Calculated properties

CoTiCl<sub>6</sub> in R-3 / SevenNet-l3i5 (machine-learned potential) / mean atomic volume: 22.7 Å^3/atom
Sn<sub>5</sub>CdTe<sub>6</sub> in C2/m, uniaxially strained by +1% along [010] / SG4 / mean atomic volume: 30.0 Å^3/atom
Mn2GeCl6 in C2/m, spins parallel / optB86b-vdW+U / mean atomic volume: 23.9 Å^3/atom
Ti4Pd4Cu4Ga2AlIn in I-42m / r2SCAN / mean atomic volume: 14.6 Å^3/atom
TiCrAl<sub>6</sub> in P4/mmm / TM / mean atomic volume: 14.8 Å^3/atom
RbCrSe2 in R-3m, spins parallel / r2SCAN / mean atomic volume: 24.8 Å^3/atom
Sr<sub>3</sub>N<sub>2</sub> in C2/m, uniaxially strained by -3% along [100] / r2SCAN / mean atomic volume: 21.3 Å^3/atom
C7H9NO2S in P1 / HSE06+D3 / mean atomic volume: 9.6 Å^3/atom [measured: volume = 10.14 Å³/atom (295 K, diffraction)]
Nb<sub>2</sub>VSi<sub>2</sub> in P4/mbm / r2SCAN / mean atomic volume: 15.0 Å^3/atom
MgSc<sub>4</sub>Al<sub>5</sub> in P4/mmm, ε<sub>biax</sub> = +1.5% in the (001) plane / HSE06 / mean atomic volume: 19.3 Å^3/atom
NiCu<sub>10</sub>Al<sub>3</sub> in P3m1, under an applied pressure of 8 GPa / r2SCAN / mean atomic volume: 11.5 Å^3/atom
CI<sub>2</sub>Se<sub>4</sub> in Pna2<sub>1</sub> / r2SCAN+D3(BJ) (remark: doubtful: it relaxed to a cell whose proportions differ from the given one's by over 8%) / mean atomic volume: 30.2 Å^3/atom
LiNi<sub>2</sub>As<sub>2</sub> in I4/mmm / r2SCAN / mean atomic volume: 15.1 Å^3/atom
W2MnPtNi2 in P4mm, +0.8% biaxial strain in the (100) plane / PET-OMat-S (machine-learned potential) / mean atomic volume: 13.6 Å^3/atom
Hg<sub>5</sub>ZnS<sub>2</sub>Te<sub>4</sub> in Cm / r2SCAN / mean atomic volume: 31.0 Å^3/atom
CuHg<sub>2</sub>AlSe<sub>4</sub> in Cm, uniaxially strained by -1% along [001] / WC / mean atomic volume: 24.2 Å^3/atom
Cs<sub>4</sub>CrGeBr<sub>12</sub> in R-3m / PBEsol / mean atomic volume: 32.9 Å^3/atom
CaLiP in P6<sub>3</sub>/mmc / PBEsol / mean atomic volume: 18.7 Å^3/atom
TiIr in P4/mmm / PBEsol / mean atomic volume: 14.6 Å^3/atom [measured: volume = 15.21 Å³/atom (diffraction)]
FeNi<sub>2</sub>Te<sub>4</sub> in C2/m, ε<sub>biax</sub> = +1% in the (100) plane / PBEsol / mean atomic volume: 19.4 Å^3/atom
Na<sub>2</sub>UO<sub>4</sub> in Cmmm / LDA+U / mean atomic volume: 15.5 Å^3/atom [measured: Na2UO4 (Pccn): volume = 14.49 Å³/atom (diffraction)]
GaAl<sub>5</sub>N<sub>5</sub>Sb in P3m1 / rev-vdW-DF2 / mean atomic volume: 13.3 Å^3/atom
W3S5Se in P3m1 / rev-vdW-DF2 / mean atomic volume: 18.4 Å^3/atom
Heusler MnCo<sub>2</sub>Si / LDA / mean atomic volume: 10.4 Å^3/atom [measured: volume = 11.09 Å³/atom (diffraction)]
WNbS<sub>4</sub> in P-6m2 / GFN1-xTB (tight binding) / mean atomic volume: 16.8 Å^3/atom
Pb2HfNbO6 in I4mm / PBEsol / mean atomic volume: 13.7 Å^3/atom
Pt<sub>3</sub>Se in Cmcm, under an applied pressure of 8 GPa / r2SCAN / mean atomic volume: 16.1 Å^3/atom
RhPdNi<sub>2</sub>Si<sub>2</sub> in P4mm / PBEsol / mean atomic volume: 12.2 Å^3/atom
Fe<sub>13</sub>Ge<sub>3</sub> in Pm-3m, uniaxially strained by +3% along [111] / PBEsol / mean atomic volume: 11.3 Å^3/atom
CoCu in Pm-3m, under an applied pressure of 10 GPa / PET-OMat-S (machine-learned potential) / mean atomic volume: 10.7 Å^3/atom
Au<sub>2</sub>Pb<sub>3</sub> in P6<sub>3</sub>/mmc / PET-MAD-S 1.6 (machine-learned potential) / mean atomic volume: 27.4 Å^3/atom
ordered Cd<sub>0.8</sub>Zn<sub>0.2</sub>S<sub>0.2</sub>Te<sub>0.2</sub>Se<sub>0.6</sub> in C2, uniaxially strained by +2.4% along [010] / PBEsol / mean atomic volume: 27.3 Å^3/atom